DFT results

Calculations on Ca3LaSi8 (P-4m2) with optB88-vdW yield a formation energy from the elements of -0.41 eV/atom. Calculations on rocksalt hafnium carbide (No. 225) (+1% (001) biaxial strain) with RPBE yield a DOS within ~0.2 eV of E_F of 0.139 states/eV per atom, an E(ε) − E(0) of 4.030 meV atom⁻¹ and an average in-plane normal stress (+ tensile, − compressive) of 5.103 GPa. Calculations on silver aluminum telluride (No. 166) with DFT-r2SCAN yield a DOS within ~0.2 eV of E_F of 0.268 states/eV per atom and a mean magnitude of the group velocity on the Fermi surface of 4.858 10⁵ m/s. Calculations on AlB3N4 (No. 187) (at 1 gigapascals) with GW (G0W0 from PBE) yield a calculated VBM–CBM gap of 3.97 eV. Calculations on WMoN2 (No. 58) (+0.8% (001) biaxial strain) with DFT-PBE (remark: doubtful) yield an E(ε) − E(0) of 2.739 meV atom⁻¹. Calculations on Na2Ga2S3Se (No. 6) with PET-MAD-S 1.6 (machine-learned potential) (remark: doubtful: it relaxed to a cell whose proportions differ from the given one's by over 8%) yield a minimum optical phonon frequency ω_min at the Γ point (imaginary modes negative) of -58.71 1/cm. Calculations on Ge2As2Te5 (P-3m1) with DFT-r2SCAN yield a calculated direct gap E_g,dir of 0.355 eV. With DFT-PBE, we obtain for Pb4SSe3 (No. 6) (at 6 gigapascals) a calculated direct gap E_g,dir of 0.479 eV. With DFT-PBEsol, we obtain for Nb2S5 (Cmmm) (remark: doubtful: it includes the strain energy of another functional's geometry) an energy relative to the I4/mmm phase of -150.1 meV atom⁻¹. Calculations on RhPt2 (No. 164) (+2.25% (0001) biaxial strain) with CHGNet 0.3.0 (machine-learned potential) yield an atomic volume of 15.5 A^3/atom. With DFT (LDA), we obtain for Pt4S3Se5 (No. 156) (P3m1 configuration, 25% heteroatomic pairs) a DOS within ~0.4 eV of E_F of 0.226 states/eV per atom. Calculations on NaCl-type zirconium monoarsenide (+1% (001) biaxial strain) with DFT-PBEsol yield an atomic volume of 20.1 A^3/atom. When unstrained ZrAs (P63/mmc) is measured, the volume is 20.16 Å³/atom (diffraction).